Computed values

We ran rigid-ion Morse (force field) on the (110) facet of orthorhombic tridymite (silica) [No. 20] (d_slab = 4.4 Å) and found that its surface energy γ is 1.31 J/m2. When SiO2 (amorphous) is measured, the mean surface energy is 0.26 J/m² (296 K, total surface energy, anhydrous, heat of solution).
When CoCu₂ (110) [No. 225] (d_slab = 5.9 Å) is calculated with MACE-MPA-0 (machine-learned potential), the surface energy γ is 1.00 J/m2.
When AuInTe₂ (11-20) [No. 156] (d_slab = 4.6 Å) is calculated with DFT-LDA, the computed smallest valence-to-conduction band gap at the same k-point is 1.747 eV.
We ran DFT (PBEsol) on Y-site Zr in YRh₃B [No. 166] (substituted fraction x = 1/7) (remark: doubtful) and found that its density of states N(E) averaged over approximately E_F ± 0.4 eV is 0.498 states/eV per atom.
We ran PBE0@PBE on the (11-20) surface of MgZnO2 [P3m1] (8.2 Å film) and found that its ionization potential is 7.61 eV.
When Cd₂SSe (11-20) [No. 156] (d_slab = 4.2 Å) is calculated with DFT-LDA, the CBM depth below vacuum is 3.86 eV.
We ran DFT (PBE) on Cu3Au-type MnPt₃ (111) (d_slab = 8.9 Å) and found that its E_vac − E_F is 5.20 eV.
When a neutral Ti-on-Pt antisite in half-Heusler TiPtSn [F-43m] (24-atom cell) is calculated with r2SCAN meta-GGA, the mean outward displacement of first-shell atoms from the defect site is 0.031 angstrom and the largest host-atom relaxation distance is 0.061 angstrom.
We ran RPBE on the (11-20) surface of layered hexagonal AlN [P63/mmc] (13.2 Å film) and found that its computed smallest valence-to-conduction band gap at the same k-point is 2.096 eV. In the lab, AlN (F-43m) shows a smallest direct gap of 5.93 eV (film, spectroscopic ellipsometry).
When a nanosheet of Pb₃BiSb₅Te₁₂ is calculated with r2SCAN meta-GGA, the effective mass of electrons is 0.11 m₀.
When a thin film exposing the (010) face of TiIrSi₂ (thickness: approx. 9 Å, indexing: ordered cell) is calculated with DFT (PBEsol), the E_vac − E_F is 4.81 eV.
When VSeO₄ [No. 14] is calculated with SCAN (remark: doubtful), the computed largest energy gap near the Fermi level is 1.244 eV.
We ran DFT (PBEsol) on TiNiSi₂ [No. 59] and found that its ΔE_f is -0.58 eV/atom.
We ran DFT (PBEsol) on WCrGe₂Si₂ (010) [No. 38] (d_slab = 9.1 Å) (remark: doubtful) and found that its density of states N(E) averaged over approximately E_F ± 0.2 eV is 0.801 states/eV per atom.
When C substituting for N (next to 4 Ge) in SnGe5N8 [R-3m] (1 in 16) is calculated with r2SCAN meta-GGA, the total magnetization of the cell is 1 μB and the largest atomic spin magnetic moment is 0.330 μB.
We ran DFT (PBE) on VNiSi [No. 189] (remark: not the ground state) and found that its density of states N(E) averaged over approximately E_F ± 0.4 eV is 0.947 states/eV per atom, its degree of spin polarisation around E_F is 12.80 % and its largest atomic spin magnetic moment is 0.574 μB.
When La₄S₃Se₃ [No. 26] is calculated with PET-OMAD-S+D3(BJ) (machine-learned potential), the K_0 is 55 GPa.
We ran DFT (PBE) on Mg₄PdZn (100) [No. 12] (d_slab = 15.2 Å) and found that its density of states N(E) averaged over approximately E_F ± 0.2 eV is 0.313 states/eV per atom.
We ran DFT (PBEsol) on HfSnO₄ (100) [No. 113] (d_slab = 9.7 Å) and found that its ionization potential is 7.89 eV.
We ran r²SCAN+D3(BJ) on Mg4SnSiO8 [F-43m] (remark: doubtful: it includes the strain energy of another functional's geometry) and found that its ΔE_f is -2.76 eV/atom.
When a sheet of In2TeSe [R3m] (2 layers) is calculated with PW91, the effective mass of electrons is 0.14 m₀.
We ran DFT (PBE) on Ga-site Cd in GaAlNAs [No. 156] (substituted fraction x = 1/9) and found that its density of states N(E) averaged over approximately E_F ± 0.4 eV is 0.143 states/eV per atom.
We ran DFT (PBE) on zirconium titanate (100) [No. 31] (d_slab = 7.8 Å) (remark: doubtful: it includes the strain energy of another functional's geometry) and found that its surface energy γ is 0.39 J/m2.
When L12 FePd₃ (111) [No. 221] (d_slab = 8.8 Å) is calculated with DFT (PBE), the density of states N(E) averaged over approximately E_F ± 0.2 eV is 0.820 states/eV per atom, the degree of spin polarisation around E_F is -47.96 % and the largest atomic spin magnetic moment is 3.319 μB.
We ran DFT (PBE) on B₂NP (11-20) [No. 156] (d_slab = 4.3 Å) and found that its mean NN distance is 1.600 angstrom, its slab thickness between the outermost nuclei is 3.542 angstrom and its minimum nearest-neighbour distance is 1.437 angstrom.
When wurtzite indium nitride (10-10) (d_slab = 6.1 Å) is calculated with HSE06 hybrid DFT, the ionization potential is 5.61 eV.
We ran PW91 on the (110) surface of HfTiSi4 [F222] (4.3 Å film) and found that its E_vac − E_F is 3.66 eV.
We ran r2SCAN meta-GGA on the neutral N vacancy (site 4 of 6) in Y₂Ga₂AlInN₆ [No. 1] (cell size N_atoms = 36) and found that its computed largest energy gap near the Fermi level is 1.572 eV and its computed E_gap (HOMO-LUMO) is 0.445 eV.
We ran DFT (PBEsol) on the (101) surface of SrBaH4 [P4/mmm] (7.1 Å film) and found that its CBM depth below vacuum is 2.40 eV.
When Ru₅Rh₂ [No. 12] is calculated with r2SCAN meta-GGA, the minimum nearest-neighbour distance is 2.631 angstrom.
We ran DFT (PBEsol) on SnSi₂Ge₃ [No. 119] and found that its a-axis length is 4.047 angstrom, its cell length c is 17.28 angstrom, its ρ is 4.610 g cm⁻³, its mean NN distance is 2.456 angstrom and its avg. distance from Sn to its 4 NNs is 2.592 angstrom.
When InGaS₃ (11-20) [No. 161] (d_slab = 6.4 Å) is calculated with PET-OMAD-S (machine-learned potential), the surface energy γ is 0.37 J/m2.